* samarium oxide (C2/m): LDA a-axis length 13.915 Å, b-axis lattice constant 3.577 Å, unit cell dimension c 8.717 Å, β angle 99.53 degrees [experiment: a = 14.16, b = 3.621, c = 8.84 Å (powder X-ray diffraction, on the paper's own axes)]
* gamma'-Bi$_{2}$MoO$_{6}$: revPBE+D3 (remark: D3 may have made this false) ε$_{inf}$ 5.60
* AlAu$_{2}$Hf (Fm$\bar{3}$m): LAK a-axis length 6.641 Å [experiment: a = 6.55 Å (Cu2AlMn type, from two-phase alloy of this nominal composition, X-ray powder diffraction)]
* low-temperature argyrodite Ag$_{8}$Se$_{6}$Sn: revPBE+D3 (remark: it relaxed far from the starting structure) a-axis length 7.815 Å, b-axis lattice constant 7.655 Å, unit cell dimension c 10.893 Å [experiment: a = 11.07 Å (β', 298 K, on the paper's own axes)]
* barium nickel tantalate (P$\bar{3}$m1): PBE0 low-frequency dielectric constant 26 [experiment: static permittivity 23 (polycrystal, microwave permittivity)]
* Ba3GeS5 (Pnma): PBE+D3 volume per atom 27 Å^3/atom [experiment: volume 27.49 Å³/atom (296 K, diffraction)]
* half-Heusler CoHfSb (F$\bar{4}$3m): vdW-DF3-opt2 bulk modulus 149 GPa
* gold monoselenide (C2/m): GGA-PBE E$_{f}$ -0.1 eV/atom [experiment: formation enthalpy -7.95 kJ/mol, or -0.0412 eV/atom (powder, 298.15 K, Knudsen effusion vapour pressure)]
* NbCo3 (P63mc): LAK net magnetic moment μ 1.5 Bohr magnetons per atom [experiment: NbCo3 (C15, Fd-3m): saturation moment per atom 0.128 μB]
* ErAu2 (I4/mmm): AM05 E$_{f}$ -0.9 eV/atom
* Fe$_{2}$GaMn (Fm$\bar{3}$m): vdW-DF2 a-axis length 5.809 Å
* hexagonal tungsten carbide (P$\bar{6}$m2): rVV10 E$_{f}$ -0.1 eV/atom [experiment: formation enthalpy -0.197 eV/atom (hexagonal)]